{"formula": "Ti2CuGa", "sg": "P4/mmm", "xc": "PBEsol", "remark": "without LO-TO splitting", "maximum zone-center phonon frequency (no LO-TO splitting) [cm-1]": 255}
{"formula": "magnesium zinc oxide Mg₂ZnO₃", "sg": "#139", "case": "+1.5% biaxial strain parallel to (001)", "xc": "HSE06@PBE", "calculated electronic band gap [eV]": 4.28}
{"formula": "Ge₂SiC", "sg": "#115", "case": "[001] axis strained uniaxially by -3%", "xc": "PBEsol", "elastic constant C33 [GPa]": 200.2, "elastic constant C44 [GPa]": 96.43, "ΔE vs. the undeformed cell [meV atom⁻¹]": 7.468, "uniaxial normal stress (compression negative) [GPa]": -4.805, "ν (Hill average)": 0.238, "longitudinal sound velocity vl (polycrystalline) [km/s]": 6.738}
{"formula": "tantalum vanadium tungsten carbide TaVWC₂", "sg": "#160", "xc": "r2SCAN", "in-plane ρλ product [10⁻¹⁶ Ω m²]": 8.942, "c-axis resistivity scaling figure of merit (ρ0λ) [10⁻¹⁶ Ω m²]": 6.418, "ν (Hill average)": 0.278, "longitudinal sound velocity vl (polycrystalline) [km/s]": 6.290, "aggregate shear-wave velocity VS [km/s]": 3.490, "Debye temperature from elastic constants [K]": 513.6}
{"formula": "Si₂GeSn", "sg": "#25", "case": "+2.25% biaxial strain parallel to (001)", "xc": "PBEsol", "remark": "without LO-TO splitting", "maximum zone-center phonon frequency (no LO-TO splitting) [cm-1]": 426}
{"formula": "zirconium hafnium nitride ZrHf₃N₄", "sg": "#221", "xc": "PBE", "formation enthalpy [eV/atom]": -1.92}
{"formula": "anti-CdCl2-type cesium monoxide", "sg": "#166", "xc": "mBJ", "hole effective mass (harmonic mean over directions) [m₀]": 2.857}
{"formula": "Zn₃NSb", "sg": "#221", "xc": "LAK", "mean atomic volume [Å3/atom]": 15.9}
{"formula": "CdTe (cadmium telluride)", "xc": "r2SCAN", "lattice parameter a [Å]": 6.558, "density ρ [g/cc]": 5.653, "average distance from each atom to its closest neighbor [Å]": 2.840, "minimum distance from Cd to any other atom [Å]": 2.840, "measured": "a = 6.48 Å (zincblende, 300 K), density 5.854 g/cm³ (single crystal, 293 K)"}
{"formula": "2H-tin(IV) sulfide", "sg": "#164", "xc": "HSE06@PBE", "calculated electronic band gap [eV]": 2.04, "measured": "band gap 2.2 eV (2H, indirect)"}
{"formula": "indium aluminum arsenide In₂AlAs₃", "sg": "#44", "case": "at the lattice parameters of In₂AlP₃", "xc": "HSE06@PBE", "calculated lowest direct band-gap energy E_dir [eV]": 1.731}
{"formula": "yttrium scandium indium nitride YScIn₂N₄", "sg": "#166", "xc": "PBEsol", "calculated lowest direct band-gap energy E_dir [eV]": 1.919}
{"formula": "CaF2", "sg": "Fm-3m", "case": "-3% biaxial strain in the (001) plane", "xc": "PBE+D3(BJ)", "hole effective mass (harmonic mean over directions) [m₀]": 1.868, "ΔE vs. the undeformed cell [meV atom⁻¹]": 15.56, "average of the two in-plane principal stresses (tension taken as positive) [GPa]": -5.869}
{"formula": "AlB2-type tantalum diboride", "sg": "#191", "xc": "PBEsol", "density ρ [g/cc]": 12.42, "average distance from each atom to its closest neighbor [Å]": 1.995, "lattice parameter a [Å]": 3.086, "c lattice constant [Å]": 3.285, "Ta-site bond length averaged over the 12 nearest neighbours [Å]": 2.423, "measured": "density 12.6 g/cm³ (AlB2 type, X-ray), a = 3.1, c = 3.3 Å (hexagonal)"}
{"formula": "ZrC (zirconium monocarbide)", "sg": "#225", "case": "at the lattice parameters of TaC", "xc": "PBEsol", "average distance from each atom to its closest neighbor [Å]": 2.220, "Zr-site bond length averaged over the 6 nearest neighbours [Å]": 2.220}
{"formula": "carobbiite (potassium fluoride)", "case": "-1% biaxial strain parallel to (001)", "xc": "PBEsol+D3", "mean atomic volume [Å3/atom]": 18.0, "measured": "unstrained KF (Fm-3m): volume 19.11 Å³/atom (diffraction)"}
{"formula": "LaCu₂ intermetallic", "sg": "#191", "xc": "PBEsol", "elastic constant C13 [GPa]": 56.92, "elastic constant C33 [GPa]": 77.20, "elastic constant C44 [GPa]": 23.98, "ν (Hill average)": 0.379, "longitudinal sound velocity vl (polycrystalline) [km/s]": 3.693, "aggregate shear-wave velocity VS [km/s]": 1.632}
{"formula": "rock-salt potassium bromide", "xc": "PBEsol", "highest phonon frequency at q = 0 for the cell used in the calculation [cm-1]": 122.8, "ν (Hill average)": 0.277, "longitudinal sound velocity vl (polycrystalline) [km/s]": 3.068, "aggregate shear-wave velocity VS [km/s]": 1.705, "Debye temperature from elastic constants [K]": 172.5, "measured": "Poisson's ratio 0.3 (rocksalt), longitudinal speed of sound 3.051 km/s (rock salt, single crystal, 300 K, Hill average of single-crystal constants, ultrasonic pulse), transverse speed of sound 1.695 km/s (isotropic speed), Debye temperature 177 K (representative value)"}
{"formula": "CdO (cadmium(II) oxide)", "sg": "#225", "xc": "PBE+D3(BJ)", "calculated electronic band gap [eV]": 0.00, "measured": "band gap 0.84 eV (100 K, thermoreflectance)"}
{"formula": "NaInO₂ (sodium indate)", "sg": "#166", "case": "[0001] axis strained uniaxially by -2.25%", "xc": "GLLB-SC", "remark": "doubtful", "hole effective mass (harmonic mean over directions) [m₀]": 1.821}
{"formula": "cubic potassium bismuthide", "sg": "#225", "xc": "GW (G0W0 from PBE)", "calculated electronic band gap [eV]": 0.69}
{"formula": "scandium aluminum nitride ScAl₂N₃", "sg": "#156", "case": "[0001] axis strained uniaxially by +3%", "xc": "PBEsol", "elastic constant C33 [GPa]": 353.3, "elastic constant C44 [GPa]": 19.89, "ΔE vs. the undeformed cell [meV atom⁻¹]": 10.59, "uniaxial normal stress (compression negative) [GPa]": 9.837, "ν (Hill average)": 0.346}
{"formula": "Sc2AlN3", "sg": "I4/mmm", "case": "+4.5% uniaxial strain along [001], other dimensions held", "xc": "PET-OMAD-S (machine-learned potential)", "ΔE vs. the undeformed cell [meV atom⁻¹]": 20.89, "uniaxial normal stress (compression negative) [GPa]": 13.17}
{"formula": "Na₂AuSn intermetallic", "sg": "#216", "xc": "PET-OMAD-S (machine-learned potential)", "bulk modulus B0 [GPa]": 44}